DFT results

At the DFT-r2SCAN level, a neutral Ge vacancy in Li2SnGeS4 (Cm) (32-atom cell, from the pure elements) shows an E_f of 3.16 eV.

At the DFT-PBEsol level, Rh substituting for Pd in Pd3In (Pm-3m) (1 in 24) shows a density of electronic states g(E) within roughly 0.4 eV on either side of the Fermi level of 0.794 states/eV per atom.

According to PET-OMAD-S (machine-learned potential), In3Al2P4Sb (R3m) has a volume per atom of 25.0 Å³ per atom.

According to DFT-HSE06, Ba4SbTe2Cl(100) surface (#139) (film 6.9 angstroms in thickness) has a computed bandgap of 1.53 eV.

According to DFT-PBEsol, substitutional phosphorus on the lithium site (P_Li) in alpha-dilithium oxide (substituted fraction x = 1/32) (remark: doubtful: a label or description may not fit the structure that was computed) has a doped-site bond distance d_avg, averaged over the 4 nearest neighbours of 2.063 Å.

At the DFT-PBEsol level, Co3Mn3Si2(11-20) surface (#160) (film 5.9 angstroms in thickness) (remark: doubtful: the cells may be in different spin or electronic states, so their differences needn't come from the stated change) shows an electron work function of 4.86 eV.

According to DFT-r2SCAN, neutral interstitial yttrium (Y_i) in Y8As3Te4Se (#166) (32-atom supercell) has a maximum host-atom displacement of 0.422 Å.

According to HSE12s, NiCo2W(100) surface (#119) (film 3.5 angstroms in thickness) has an electron work function of 4.36 eV.

According to DFT-r2SCAN, a neutral gallium monovacancy (V_Ga) (4-fold site) in Ga3Zn4Sr2Ge (#21) (30-atom supercell) has a mean outward NN displacement Δr around the defect of 0.014 Å and a maximum host-atom displacement of 0.151 Å.

At the HISS+SOC level, U2SO3Cl4 (R3m) (remark: doubtful: it includes the strain energy of another functional's geometry) shows an excess enthalpy over a mechanical mixture of R-3m UO2Cl2 and R-3m US2Cl2 of 10.92 meV atom⁻¹.

At the DFT-HSE06 level, divanadium trisulfide (V2S3) (#2) (remark: doubtful) shows a density of electronic states g(E) within roughly 0.4 eV on either side of the Fermi level of 0.073 states/eV per atom, a near-EF spin polarization of 97.52 % and a largest on-site spin moment of 1.941 μB.

At the r2SCAN+rVV10 level, a neutral lead-on-selenium antisite defect (Pb_Se) in PbMgSSe (#187) (32-atom supercell) (remark: doubtful) shows a computed max. energy gap near EF of 0.387 eV.

According to DFT-r2SCAN, HgPd (#198) has a density of electronic states g(E) within roughly 0.2 eV on either side of the Fermi level of 0.387 states/eV per atom.

According to DFT-PBEsol, ZnCo3(11-20) surface (#187) (film 7.5 angstroms in thickness) has a net spin moment of 1.19 μB per atom.

According to DFT-r2SCAN, Sn2Au3Mg8(110) surface (#65) (film 7.6 angstroms in thickness) has a density of electronic states g(E) within roughly 0.2 eV on either side of the Fermi level of 0.463 states/eV per atom.

At the DFT-HSE06 level, Ga2CuTi6 (#189) shows a c33 of 219.9 GPa, a c44 of 93.78 GPa, a polycrystalline Poisson's ratio ν (Hill average) of 0.266, a longitudinal sound velocity vl (polycrystalline) of 6.497 km s⁻¹, a vt (polycrystal) of 3.668 km s⁻¹ and an elastic Debye temperature θD of 482.1 K.

At the vdW-DF-C09 level, La4CuO7 (C2/m) shows a density of electronic states g(E) within roughly 0.4 eV on either side of the Fermi level of 0.062 states/eV per atom.

According to DFT-PBEsol, Au4Pd3Sc2(001) surface (#12) (film 8.0 angstroms in thickness) has an electron work function of 4.82 eV.

According to DFT-PBEsol, a (100)-oriented film of NiBaO2 (t ≈ 14 Å, outermost O atoms replaced with S) has an electron work function of 3.84 eV.

According to BEEF-vdW, a neutral nitrogen interstitial defect (N_i) in Cu3Sr (#12) (36-atom supercell) has a density of electronic states g(E) within roughly 0.4 eV on either side of the Fermi level of 0.425 states/eV per atom.

According to DFT-HSE06, the (010) surface of ScGaN2 (Cm) (5.1 Å film) has a computed minimum vertical band gap of 2.550 eV.

When In0.5Al0.5P (alloy, F-43m) is measured, the smallest direct gap is 2.61 eV (film, 6e+17 carriers per cm³, p-type cladding layer in laser structure, photoreflectance). According to DFT-HSE06, a neutral copper interstitial defect (Cu_i) in ordered In0.5Al0.5P (#25) (24-atom supercell) has a computed max. energy gap near EF of 1.496 eV and a computed energy of the lowest unoccupied state relative to the highest occupied state of 0.000 eV.

At the DFT-PBEsol level, a neutral barium monovacancy (V_Ba) (site 2 of 2) in NbSc2Ba3O9 (#164) (30-atom supercell) shows a mean outward NN displacement Δr around the defect of 0.046 Å and a maximum host-atom displacement of 0.095 Å.

At the PET-OMat-S (machine-learned potential) level, Sn4CuNiCa2 (#38) shows a volume per atom of 24.0 Å³ per atom.

According to MACE-MPA-0 (machine-learned potential), Cu4Ni3Co3 (#156) has a B0 of 167 GPa.

At the rMS-RPBEl level, substitutional antimony on the germanium site (Sb_Ge) (site 3 of 4) in SnGe2Si4 (#1) (substituted fraction x = 1/8) shows a density of electronic states g(E) within roughly 0.4 eV on either side of the Fermi level of 0.204 states/eV per atom.

In experiments on ZrO2 (P42/nmc), the volume is 11.16 Å³/atom (diffraction). According to DFT-r2SCAN, t-zirconium(IV) oxide has a volume per atom of 11.3 Å³ per atom.

According to r2SCAN+rVV10, a neutral oxygen monovacancy (V_O) (next to 2 Fe) in SnFe2Sr3O9 (#147) (45-atom supercell) has a density of electronic states g(E) within roughly 0.4 eV on either side of the Fermi level of 0.051 states/eV per atom, a near-EF spin polarization of 82.36 %, a total spin magnetic moment of the cell of 26 μB and a largest on-site spin moment of 3.641 μB.

According to vdW-DF3-opt1, GaZn2NO2(100) surface (#36) (film 14.4 angstroms in thickness) has an E_vac − E_CBM of 4.54 eV.

At the PET-OMAD-S (machine-learned potential) level, NaBH3 (P-1) shows a formation energy per atom of -0.31 eV/atom.

According to TM, Cu2AgPd3(10-10) surface (#164) (film 9.4 angstroms in thickness) has a density of electronic states g(E) within roughly 0.2 eV on either side of the Fermi level of 0.602 states/eV per atom.

According to DFT-r2SCAN, a (001)-oriented film of Ga2AuBa (thickness ≈ 14 Å, indices referred to the ordered cell, In substituted for the outermost Ga) has a density of electronic states g(E) within roughly 0.2 eV on either side of the Fermi level of 0.611 states/eV per atom.